{"compound": "SnS(100) surface", "space_group": "I4/m, no. 87", "system": "11.1 Å film", "method": "HSE06 hybrid DFT", "calculated minimum direct energy gap [eV]": 2.215, "lab value": "bulk SnS (α, orthorhombic): smallest direct gap = 1.3 eV"}
{"compound": "Bi2Pt", "space_group": "Pnnm, no. 58", "method": "SevenNet-l3i5 (machine-learned potential)", "G_VRH [GPa]": 14.47, "VRH-averaged elastic modulus E [GPa]": 40.98, "VRH Poisson's ratio": 0.416, "polycrystalline P-wave velocity [km s⁻¹]": 2.857, "polycrystalline transverse sound velocity [km s⁻¹]": 1.083, "Debye temperature Θ_D from the average sound velocity [K]": 121.2, "lab value": "Bi2Pt (cubic beta phase, Pa-3): Debye temperature = 199 K (single crystal, calorimetric, relaxation calorimetry)"}
{"compound": "Sc5GeS4(001) surface", "space_group": "I4/m, no. 87", "system": "10.4 Å film", "method": "WC", "remark": "doubtful: it includes the strain energy of another functional's geometry", "surface formation energy [J/m2]": 0.72}
{"compound": "Ag2BaGeS4(100) surface", "space_group": "I222, no. 23", "system": "10.0 Å film", "method": "HISS", "remark": "doubtful: a label or description may not fit the structure that was computed", "calculated energy band gap [eV]": 2.59, "lab value": "bulk Ag2BaGeS4 (I-42m): band gap = 2.02 eV (powder, UV-Vis-NIR diffuse reflectance)"}
{"compound": "Ni4Rh(100) surface", "space_group": "I4/m, no. 87", "system": "8.4 Å film", "method": "HSE06 hybrid DFT", "remark": "doubtful: the cells may be in different spin or electronic states, so their differences needn't come from the stated change", "magnetic moment per atom [μ_B/atom]": 0.96}
{"compound": "AlGaInP3(110) surface", "space_group": "Cmc2_1, no. 36", "system": "7.7 Å film", "method": "HISS", "ionization potential [eV]": 6.27}
{"compound": "MoW2Ta2S10", "system": "freestanding sheet", "method": "r2SCAN meta-GGA", "CBM depth below vacuum [eV]": 5.66}
{"compound": "Al5Ga2InP8", "space_group": "Pm, no. 6", "system": "substitutional zinc impurity at the aluminum site (ZnAl) (site 3 of 5), 1 in 10", "method": "HSE06 hybrid DFT", "remark": "doubtful: it includes the strain energy of another functional's geometry", "substitution energy [eV]": 1.93}
{"compound": "ScPtO4", "space_group": "P-1", "method": "DFT (PBEsol)", "mean atomic volume [Å³ per atom]": 12.0}
{"compound": "Hg2CuBS4", "space_group": "I-4, no. 82", "method": "r2SCAN meta-GGA", "unit-cell edge length a [angstrom]": 5.496, "cell length c [angstrom]": 10.18}
{"compound": "Mg2BN2Br", "system": "thin (010)-oriented layer, about 10 Å thick, with Ga for the outermost B", "method": "HSE06 hybrid DFT", "CBM depth below vacuum [eV]": 2.67}
{"compound": "Co2Cu4SiGeO10", "space_group": "Cm, no. 8", "method": "AM05+U", "largest atomic spin magnetic moment [μB]": 2.709}
{"compound": "Al5Ni2Co3", "system": "thin (101)-oriented layer, about 11 Å thick ({510} on the underlying cubic axes), with In for the outermost Al", "method": "DFT (PBEsol)", "average nearest-neighbor distance [angstrom]": 2.427, "geometric thickness (center to center of the outermost atoms) [angstrom]": 11.23, "separation between a replacement atom and the closest atom in the rest of the thin film [angstrom]": 2.602}
{"compound": "Hf3O(11-20) surface", "space_group": "P6_322, no. 182", "system": "13.8 Å film", "method": "HISS", "calculated energy band gap [eV]": 0.00}
{"compound": "ZnMgO2(100) surface", "space_group": "Pmma, no. 51", "system": "19.1 Å film", "method": "r2SCAN meta-GGA", "ionization potential [eV]": 5.29}
{"compound": "AlIrLu", "space_group": "P-62m, no. 189", "method": "OFR2", "DOS near E_F (about ±0.4 eV) [states/eV per atom]": 0.598}
{"compound": "RhNaRb2Br6", "system": "thin (10-10)-oriented layer, about 13 Å thick (on the ordered crystal's own axes), with K for the outermost Rb", "method": "DFT-LDA", "calculated energy band gap [eV]": 1.51}
{"compound": "Co2Fe4SiGe", "space_group": "P-4m2, no. 115", "method": "DFT (PBEsol)", "magnetic moment per atom [μ_B/atom]": 1.23}
{"compound": "β-FeBiO3(100) surface", "system": "11.1 Å film", "method": "r2SCAN meta-GGA", "remark": "not the ground state", "magnetic moment per atom [μ_B/atom]": 1.00}
{"compound": "PtTeCl2", "space_group": "P-1, no. 2", "system": "freestanding sheet, 4 layers", "method": "rev-vdW-DF2", "CBM effective mass [m_e]": 0.74}
{"compound": "CrB-type GaLa", "method": "PET-MAD-S 1.6 (machine-learned potential)", "formation enthalpy [eV atom⁻¹]": -0.68}
{"compound": "lithium niobate-type TiMgO3", "system": "substitutional phosphorus impurity at the magnesium site (PMg), 1 in 8", "method": "HSE06 hybrid DFT", "substitution energy [eV]": 6.30}
{"compound": "FePO4", "space_group": "P-1, no. 2", "system": "neutral oxygen vacancy (VO) (site 3 of 4), 36-atom cell", "method": "HSE12", "calculated largest gap near E_F [eV]": 3.092, "calculated energy gap between occupied and unoccupied states [eV]": 3.092, "net spin magnetisation per cell [μB]": 0.000, "largest atomic spin magnetic moment [μB]": 4.157}
{"compound": "C2N2H5Cl", "space_group": "Cmc2_1, no. 36", "system": "freestanding sheet, 3 layers", "method": "HISS", "calculated minimum direct energy gap [eV]": 5.628}